compound & space group & system & method & remark & result & observed \\
\hline
TiSiC$_2$ & R3m & - & r²SCAN & - & theoretical smallest direct gap 1.633 eV & - \\
V2WCN2 & P3m1 & - & PBEsol & - & volume 9.1 Å³/atom & - \\
ZnCd$_2$S$_3$ & Imm2 & - & PBEsol & - & elastic Debye temperature 254.6 K & - \\
MgSO4 & I-4 & - & PBEsol & without LO-TO splitting & top optical phonon 1111 cm-1 & MgSO4 (Pnma): highest zone-centre phonon = 1256 cm⁻¹ (powder, Raman spectroscopy) \\
alpha-elemental tin & Fd$\bar{3}$m & (001)-plane biaxial strain: +1.5% & PBE & - & volume 37.4 Å³/atom & unstrained Sn (Fd-3m): volume = 34.19 Å³/atom (diffraction) \\
half-Heusler SnPtTi & - & - & PBEsol & - & energy of formation -0.86 eV/atom & - \\
CSi$_7$ & P$\bar{4}$m2 & - & PET-OMAD-S (machine-learned potential) & without LO-TO splitting & top optical phonon 587 cm-1 & - \\
O3-type sodium cobalt oxide & - & under 2.5 GPa & PET-OMAD-S (machine-learned potential) & - & mean lattice thermal conductivity at 300 K 33.54 W/(m K); lattice thermal conductivity across the c axis at 300 K 44.08 W/(m K); lattice thermal conductivity along the c axis at 300 K 12.44 W/(m K); mean lattice thermal conductivity at 300 K with a single isotope of each element 33.56 W/(m K) & NaCoO2 (R-3m) at ambient pressure: thermal conductivity = 37 W/(m K) (in the basal plane, 300 K) \\
Sr$_3$BaN$_2$Br$_2$ & Pm & - & PBEsol & - & mean distance from Sr to its 3 nearest neighbours 2.634 Å; mean distance from Ba to its 3 nearest neighbours 2.703 Å & - \\
MgZn2SSe2 & I-4m2 & - & PET-OMat-S (machine-learned potential) & - & bulk modulus 55 GPa & - \\
antifluorite dirhodium phosphide & - & - & PBEsol & - & phonon-limited resistivity at 300 K 3.9 μΩ cm & - \\
rock-salt hafnium monocarbide & - & - & PBE+SOC & - & density of states within about 0.2 eV of the Fermi level 0.137 states/eV per atom & - \\
ordered Mg$_{0.5}$Zn$_{0.5}$O & R3m & +0.75% axial strain in the [11$\bar{2}$0] direction & PBE+D3 & - & energy relative to the unstrained cell 0.234 meV/atom; uniaxial stress, positive in tension 0.794 GPa & - \\
SiRuGe & P4/nmm & - & PBEsol & - & volume 15.0 Å³/atom & - \\
CuIr$_3$ & P$\bar{6}$m2 & - & PBEsol & - & phonon-limited resistivity at 300 K 14.5 μΩ cm & - \\
Pd (palladium) & - & under 2 GPa & MEAM (force field) & - & volume 14.6 Å³/atom & Pd (Fm-3m) at ambient pressure: volume = 14.75 Å³/atom (diffraction) \\
In$_3$La & Pm$\bar{3}$m & - & r²SCAN & - & phonon-limited resistivity at 300 K 17.8 μΩ cm & resistivity = 15.7 μΩ cm (AuCu3 type, single crystal, 300 K, four-probe dc) \\
rock-salt scandium monosulphide & Fm$\bar{3}$m & uniaxial strain ∥ [110]: +2.25%, transverse dimensions constant & r²SCAN & - & density of states within about 0.2 eV of the Fermi level 0.530 states/eV per atom; mean Fermi velocity 7.217 10⁵ m/s; energy relative to the unstrained cell 5.044 meV/atom; uniaxial stress, positive in tension 3.930 GPa & - \\
AlAs (aluminium arsenide) & - & under 2 GPa & PBEsol & - & bulk modulus 80 GPa & AlAs (zincblende, F-43m) at ambient pressure: bulk modulus = 77 GPa \\
ordered Ga$_{0.25}$Al$_{0.75}$As & P$\bar{4}$3m & - & PBEsol & - & volume 23.0 Å³/atom & - \\
TaNb & Pm-3m & - & PBEsol & - & energy of formation 0.00 eV/atom & - \\
wurtzite boron monophosphide & P6$_3$mc & under 3 GPa & GFN1-xTB (tight binding) & - & theoretical smallest direct gap 2.611 eV & BP (F-43m): smallest direct gap = 4.25 eV (film, photo- and electroreflectance) \\
SnSrTe$_2$ & P4/mmm & - & PBEsol & - & bulk modulus 40 GPa & - \\
ZnBeSeTe & P3m1 & - & PBEsol & - & elastic Debye temperature 299.1 K & - \\